DFT results

Experiment gives undoped ZnSe (F-43m) a band gap of 2.8 eV (0 K). HSE06 predicts that Zr_Zn in zinc blende ZnSe in F-43m, cubic (1 in 16) has a theoretical widest gap near the Fermi level of 2.189 eV, a theoretical gap between filled and empty levels of 0.189 eV, a net spin moment of the cell of 2 μB and a largest spin moment on one atom of 1.211 μB.
r2SCAN+rVV10 predicts that chalcopyrite-type CuPN2 has a theoretical widest gap near the Fermi level of 2.101 eV and a theoretical gap between filled and empty levels of 2.101 eV.
rev-vdW-DF2 gives V_Sn^0 (site 2 of 2) in CaSn4Se5 in Immm, orthorhombic (30-atom cell) a theoretical widest gap near the Fermi level of 0.418 eV and a theoretical gap between filled and empty levels of 0.000 eV.
Experimentally, GaP (wurtzite, P63mc) has a band gap of 2.13 eV (nanostructure, 4 K). HSE06 predicts that Ti_Ga in wurtzite GaP (1 in 18) (remark: doubtful) has a theoretical widest gap near the Fermi level of 0.839 eV.
HSE06+D3(BJ) gives V_Se^0 (site 1 of 3) in HfSn2Se6 in P-3m1, trigonal (36-atom cell) (remark: doubtful: the moment doesn't fit the electron count, so bands are partly filled on this k-mesh) a theoretical widest gap near the Fermi level of 0.405 eV, a theoretical gap between filled and empty levels of 0.000 eV, a net spin moment of the cell of 1.5 μB and a largest spin moment on one atom of 0.201 μB.
HSE06+D3(BJ) gives V_Se^0 (site 4 of 4) in Hf3ZrS2Se6 in P1, triclinic (36-atom cell) a theoretical widest gap near the Fermi level of 1.457 eV and a theoretical gap between filled and empty levels of 0.000 eV.
HISS gives N_i^0 in In3GaN4 in P-4m2, tetragonal (32-atom cell) (remark: doubtful) a theoretical widest gap near the Fermi level of 0.648 eV.
LDA gives V_I^0 in Ca2PbI6 in P-31m, trigonal (27-atom cell) a theoretical widest gap near the Fermi level of 1.889 eV and a theoretical gap between filled and empty levels of 0.400 eV.
Experiment gives SnO2 (Pbcn) a band gap of 3.74 eV (film, optical transmission). LMBJ gives As substituting for O in α-PbO2-type SnO2 in Pbcn (1 in 16) a theoretical widest gap near the Fermi level of 1.567 eV and a theoretical gap between filled and empty levels of 0.000 eV.
HSEsol predicts that As_S (next to 1 Mg and 3 Y) in Mg2Y3CrS8 in R-3m, rhombohedral (1 in 16) (remark: doubtful: the moment doesn't fit the electron count, so bands are partly filled on this k-mesh) has a theoretical widest gap near the Fermi level of 0.815 eV, a theoretical gap between filled and empty levels of 0.000 eV, a net spin moment of the cell of 6 μB and a largest spin moment on one atom of 3.079 μB.
HISS predicts that Ni_Zn in LiNbO3-type ZnGeO3 in R3c, rhombohedral (1 in 8) has a theoretical widest gap near the Fermi level of 4.509 eV, a theoretical gap between filled and empty levels of 4.509 eV, a net spin moment of the cell of 2 μB and a largest spin moment on one atom of 1.758 μB.
Measurements on MgGeN2 (Pna21) find a band gap of 4.28 eV (film, optical transmittance). MGGAC gives Cd_Mg in orthorhombic MgGeN2 (25% Cd) a theoretical widest gap near the Fermi level of 2.901 eV and a theoretical gap between filled and empty levels of 2.901 eV.
r2SCAN+D3(BJ)-ATM gives Mg2Nb2O7 in P-1, triclinic a theoretical widest gap near the Fermi level of 3.918 eV and a theoretical gap between filled and empty levels of 3.918 eV.
DD-r2SCANH gives AgNb3O8 in Cm, monoclinic a theoretical widest gap near the Fermi level of 3.744 eV and a theoretical gap between filled and empty levels of 3.744 eV.
PBEsol+D3 predicts that V_Li^0 in argyrodite Li6PO5Cl (52-atom cell) has a theoretical widest gap near the Fermi level of 5.434 eV and a theoretical gap between filled and empty levels of 0.077 eV.
When undoped MgCu2SnS4 (I-42m) is measured, the band gap is 1.6 eV. BEEF-vdW gives Ag_Cu in stannite-type MgCu2SnS4 (25% Ag) (remark: doubtful: the result may have an error that comes from the set-up or the analysis) a theoretical widest gap near the Fermi level of 0.668 eV.